Ta2Se [P4/nmm, no. 129], Sb substituting for Ta (13-fold site), doped with 12.5% antimony | vdW-DF-cx (remark: doubtful: the average over energy may be far from the value at the Fermi level itself, and can even change the other way) | density of states within about 0.4 eV of the Fermi energy: 0.514 states/eV per atom
LaO2 [C2/m], (010) surface, 10.2 Å film | r2SCAN | surface formation energy: 1.06 J m⁻²
Zr4SiC2P [P-6m2, no. 187], (11-20) facet, 5.0 Å slab | r2SCAN | density of states within about 0.2 eV of the Fermi energy: 0.409 states/eV per atom
Rh5CoAl4 [P4/mmm], (110) surface, 8.3 Å film | PBEsol | density of states within about 0.2 eV of the Fermi energy: 0.699 states/eV per atom | spin polarization near EF: -27.86 % | largest local magnetic moment (spin contribution): 2.085 Bohr magnetons
MgAg8Sn2 [C2/m], (110) surface, 11.8 Å film | r²SCAN+rVV10 (remark: doubtful: it includes the strain energy of another functional's geometry) | surface formation energy: 1.20 J m⁻²
In3Ga2P2As3 [Cm, no. 8] | PBE0 | calculated VBM–CBM gap: 1.23 eV
rock-salt NbC [Fm-3m] | HSE06 | mean atomic volume: 11.0 A^3/atom [experimental value: volume = 11.16 Å³/atom (diffraction)]
zirconium disulfide [R-3m, no. 166], 2D sheet, 5 monolayers | rVV10 | hole effective mass mh* harmonically averaged over directions: 2.563 m_0
Y4Ge7 [P21, no. 4], Sb substituting for Ge (site 2 of 7), 1 out of 28 | HSE06 (remark: doubtful: the cells may differ in a second way, such as a distortion that only some of them made, so their differences needn't come from the stated change) | substitutional energy: 0.24 eV
La4RuCu3 [Pmm2] | r²SCAN+SOC | density of states within about 0.4 eV of the Fermi energy: 0.798 states/eV per atom
Ta2NbRu2Cu [P4mm, no. 99], (110) facet, 8.5 Å slab | BEEF-vdW | work function: 4.53 eV
Ni2Si3 [P63/mmc, no. 194], neutral Si-site vacancy (6-fold site), 40 atoms per supercell | r2SCAN | average outward breathing displacement of the defect's nearest neighbours: 0.053 Å | largest atomic shift in the host crystal: 0.055 Å
Hf3GeN2 [P63/mmc, no. 194], neutral Hf self-interstitial, supercell size: 48 atoms, reference: pure elements | PBEsol (remark: doubtful) | formation energy E_f: 3.02 eV
Ir4Rh5Ni [P4/mmm, no. 123] | PBEsol | lowest zone-center optical phonon frequency (negative if imaginary): 58.44 1/cm
KSbP2O8 [R-3, no. 148], N substituting for O (4-fold site), 1 out of 32 | PBEsol | substitutional energy: 5.69 eV
TiMo4S8Se2 [Cm, no. 8], 2D sheet, 2 monolayers | LDA (remark: doubtful) | work function: 5.74 eV
Mg3ZnO4 [Imm2, no. 44], Cd substituting for Zn, 1 out of 4 | r2SCAN | substitutional energy: 1.34 eV
AgCu4 [C2/m, no. 12] | rev-vdW-DF2 (remark: doubtful: it includes the strain energy of another functional's geometry) | formation energy per atom: 0.08 eV per atom
Ca2VIr3 [P63/mmc], neutral Ca vacancy, 36-atom cell, from the pure elements | PBEsol | formation energy E_f: 2.89 eV
CoNiCu4 [P3m1, no. 156], (11-20) facet, 3.7 Å slab | PBEsol | avg. NN distance rNN: 2.378 Å | film thickness t from the outermost nuclear positions: 2.420 Å | shortest interatomic distance: 2.155 Å
NaLiC2N2 [Pmc21] | PBEsol (remark: doubtful: the cell and its end members may not have kept one structure) | mixing energy relative to LiCN and NaCN in the Pnma structure: 8.305 meV atom⁻¹
CuGa2AsTe2 [I-4m2, no. 119], (100) facet, 8.3 Å slab | r2SCAN | CBM depth below vacuum: 3.98 eV
FePt3Ni12 [I4/mmm, no. 139], neutral Ni-site vacancy (next to 8 Ni and 4 Pt), supercell size: 32 atoms, reference: pure elements | r2SCAN | formation energy E_f: 1.25 eV
MoNiB2, slab cut parallel to the (001) plane, film thickness ~13 Å, plane indexed on the ordered lattice, Co replacing the outermost Ni atoms | r2SCAN | net magnetization: 0.11 μB per atom